Calculated properties

We ran PET-OMAD-S (machine-learned potential) on TaW2 (space group No. 139) and found that its average volume per atom is 16.3 A^3/atom.

Measurements on unstrained NbN (P63/mmc) find a volume of 10.55 Å³/atom (diffraction). We ran AM05 on delta′-NbN (space group P63/mmc) (+2.4% biaxial strain in the (0001) plane) and found that its average volume per atom is 10.7 A^3/atom.

In the lab, ZrB2 (P6/mmm) shows a volume of 10.18 Å³/atom (diffraction). We ran PBEsol on AlB2-type ZrB2 and found that its average volume per atom is 10.1 A^3/atom.

We ran PET-OMAD-S (machine-learned potential) on Ti3AlC (space group Pm-3m) (-1.5% biaxial strain in the (001) plane) and found that its average volume per atom is 13.9 A^3/atom.

When BN (F-43m) is measured, the volume is 5.91 Å³/atom (diffraction). We ran LDA on BN (space group No. 187) and found that its average volume per atom is 8.5 A^3/atom.

When RhNiAl2 (space group P4/mmm) is calculated with r²SCAN, the average volume per atom is 12.5 A^3/atom.

When Pb2SnS2Se (space group I4/mmm) (+0.75% biaxial strain in the (001) plane) is calculated with PET-OMat-S (machine-learned potential), the average volume per atom is 27.7 A^3/atom.

Experimentally, ZrAs (P63/mmc) at ambient pressure has a volume of 20.16 Å³/atom (diffraction). When TiP-type ZrAs (at p = 8 GPa) is calculated with r²SCAN, the average volume per atom is 19.4 A^3/atom.

When HfZrC (space group R3m) is calculated with PBEsol, the average volume per atom is 16.3 A^3/atom.

When Ga2PSb (space group No. 166) is calculated with LDA, the average volume per atom is 19.3 A^3/atom.

We ran LDA on AuAg2Sb (space group No. 156) and found that its average volume per atom is 18.7 A^3/atom.

In the lab, unstrained ZrW2 (Fd-3m) shows a volume of 18.40 Å³/atom (diffraction). When ZrW2 (space group No. 227) ((110)-plane biaxial strain: +0.5%) is calculated with PBEsol, the average volume per atom is 18.2 A^3/atom.

Experiment gives unstrained Na2S (Fm-3m) a volume of 23.39 Å³/atom (diffraction). When antifluorite Na2S ((110)-plane biaxial strain: +1.5%) is calculated with PBEsol, the average volume per atom is 23.3 A^3/atom.

When half-Heusler HfNiSi is calculated with PBEsol, the average volume per atom is 15.6 A^3/atom.

Measurements on Cu2O (Pn-3m) find a volume of 12.96 Å³/atom (diffraction). We ran r²SCAN on Cu2O (space group No. 224) and found that its average volume per atom is 12.9 A^3/atom.

We ran r²SCAN on LiGaAl (space group P63/mmc) and found that its average volume per atom is 17.0 A^3/atom.